Calculated properties

Compound  Symmetry  System  Method  Remark  Result  expt.
CuAuCa4  I422  -  SOGGA11  -  D(E) averaged from about 0.2 eV below to about 0.2 eV above E_F 0.756 states/eV per atom  -
RhIr3Mn2Ta2  Fmmm  -  PBEsol  doubtful: it relaxed to a cell whose proportions differ from the given one's by over 8%  total magnetic moment per atom 0.48 μB per atom  -
ordered TiSi0.5Ge1.5  P3m1  same cell size and shape as Sn2SiGe3  optB86b-vdW  -  calculated smallest direct gap 0.350 eV  -
ordered Hg0.125Zn0.875S0.75Se0.25  P3m1  -  PBEsol  doubtful  average high-frequency dielectric constant 6.849; average κ_L at 300 K 4.543 W m-1 K-1; κ_L perpendicular to c at 300 K 5.802 W m-1 K-1; c-axis κ_lat at 300 K 2.026 W m-1 K-1; lattice thermal conductivity (κ_xx + κ_yy + κ_zz)/3 at 300 K with one isotope per element 4.739 W m-1 K-1; polarization-averaged long-wavelength refractive index 2.617  -
LiNaTeO4  I-4  under uniaxial strain of +1.6% in the [110] direction  B3LYP  -  calculated smallest direct gap 5.087 eV; E(ε) − E(0) 0.316 meV per atom; uniaxial tensile stress (negative in compression) 0.380 GPa  -
SnO2  Pbca  -  HSE06  -  calculated electronic band gap 2.58 eV  SnO2 (P42/mnm): band gap 3.6 eV (0 K)
Sc3Ti3Ru2Al4  I4/mmm  -  vdW-DF  -  D(E) averaged from about 0.4 eV below to about 0.4 eV above E_F 0.884 states/eV per atom  -
Ga2Ru  Fddd  -  CAM-B3LYP  -  calculated smallest direct gap 3.612 eV  -
ordered In0.5Al0.5P0.5As0.5  Pmm2  under uniaxial strain of -0.75% in the [001] direction  r2SCAN+D3(BJ)  -  calculated electronic band gap 1.38 eV  -
ScPo  P63/mmc  -  optB88-vdW  -  atomic volume 28.5 Å3/atom  volume 26.50 Å³/atom (diffraction)
L12 MnPt3  Pm-3m  -  PBEsol  without LO-TO splitting  ω_max(Γ) 210 1/cm  -
RuZr2Ge  P21/m  -  PBEsol  without LO-TO splitting  ω_max(Γ) 238 1/cm  -